With DFT-PBEsol, we obtain for hexagonal InAg [P-6m2] (+4.5% equibiaxial strain in (0001), other strain components zero) a density of states within about 0.2 eV of the Fermi level of 0.327 states/eV per atom, a mean Fermi velocity of 11.16 10⁵ m/s, an energy relative to the unstrained cell of 32.43 meV/atom and a mean in-plane stress, positive in tension of 4.948 GPa.

With DFT-PBEsol, we obtain for trigonal Sn2CGe [P3m1] (remark: without LO-TO splitting) a top optical phonon of 554 cm⁻¹.

Calculations on Sr2TiRuO6 [I4/m] with DFT-r2SCAN yield a density of states within about 0.2 eV of the Fermi level of 0.567 states/eV per atom.

Calculations on L10 GaTi with DFT-PBE yield a lowest optical phonon at the zone centre (negative if imaginary) of 182.9 cm⁻¹.

With DFT-PBE, we obtain for monoclinic NiPtCo2Si4 [Pm] (-0.5% (001) biaxial strain) a density of states within about 0.2 eV of the Fermi level of 0.308 states/eV per atom, an energy relative to the unstrained cell of 0.607 meV/atom and a mean in-plane stress, positive in tension of -1.618 GPa.

With DFT-PBE, we obtain for tetragonal Sr5Si3 [I4/mcm] a lattice constant a of 8.069 Å, a lattice constant c of 15.89 Å, a density of 3.354 g/cm³ and a mean distance to the nearest neighbour of 3.093 Å. As measured, it has a = 8.089, c = 15.733 Å (298 K, diffraction).

Calculations on SnAs2S2Te2 [I-4m2] with DFT-PBE yield an energy of formation of 0.12 eV per atom.

With GFN1-xTB (tight binding), we obtain for monoclinic Mo3WS6Se2 [Pm] (remark: doubtful: it relaxed to a cell whose proportions differ from the given one's by over 8%) a mean electron mass of 0.90 electron masses.

With MACE-MPA-0 (machine-learned potential), we obtain for tetragonal Zr2HfSiO8 [I-4] a lowest optical phonon at the zone centre (negative if imaginary) of 92.49 cm⁻¹.

With PET-MAD-S 1.6 (machine-learned potential), we obtain for zincblende cuprous bromide (uniaxially strained by +1.6% along [110]) a lowest optical phonon at the zone centre (negative if imaginary) of 132.5 cm⁻¹.

With AM05, we obtain for trigonal Ca3P2 (calcium phosphide) [P-3m1] (uniaxially strained by +2% along [11-20]) a calculated band gap of 0.66 eV.

Calculations on Ruddlesden-Popper Ba2PbO4 [I4/mmm] (at 10 GPa) with PET-OMat-S (machine-learned potential) yield a volume of 16.8 Å³ per atom. Experiment gives Ba2PbO4 (I4/mmm) at ambient pressure a volume of 17.53 Å³/atom (diffraction).

With PET-OMat-S (machine-learned potential), we obtain for GeSc2Te4 [Cmme] an energy of formation of -0.81 eV per atom.

With DFT-PBEsol, we obtain for trigonal Sn2AgCo [P-3m1] a volume of 19.1 Å³ per atom.

Calculations on rhombohedral Zn4CdMgS6 [R3m] with MACE-MPA-0 (machine-learned potential) yield a volume of 21.7 Å³ per atom.

With MACE-MPA-0 (machine-learned potential), we obtain for monoclinic Ni2PtIrSi4 [Pm] (-1% (100) biaxial strain) an energy relative to the unstrained cell of 2.276 meV/atom and a mean in-plane stress, positive in tension of -2.694 GPa.

With GLLB-SC, we obtain for tetragonal HCl (hydrogen chloride) [I4mm] (under 3 GPa pressure) a mean electron mass of 0.65 electron masses.

Calculations on tetragonal PbCsBr2Cl [P4/mmm] (-1% (110) biaxial strain) with AM05 yield a calculated band gap of 1.48 eV. When unstrained PbCsBr2Cl (alloy, Pnma) is measured, the band gap is 2.59 eV.

With GW (G₀W₀@PBE), we obtain for monoclinic YScLi2S4 [C2/m] a calculated smallest direct gap of 3.425 eV.

Calculations on BaPCl [Cc] (-2% biaxial strain in the (001) plane) with DFT-PBEsol yield a volume of 28.8 Å³ per atom.

With Tersoff (force field), we obtain for Ge3Si [P-3m1] (remark: without LO-TO splitting) a top optical phonon of 429 cm⁻¹.

Calculations on orthorhombic WTa [Cmmm] with PET-OMat-S (machine-learned potential) yield a volume of 17.1 Å³ per atom.

Calculations on tetragonal AlNbO4 (aluminium niobate) [P-4m2] with DFT-r2SCAN (remark: doubtful) yield a mean electron mass of 0.75 electron masses.

Calculations on hexagonal Mo2N (dimolybdenum nitride) [P63/mmc] with rVV10 yield a density of states within about 0.2 eV of the Fermi level of 0.816 states/eV per atom.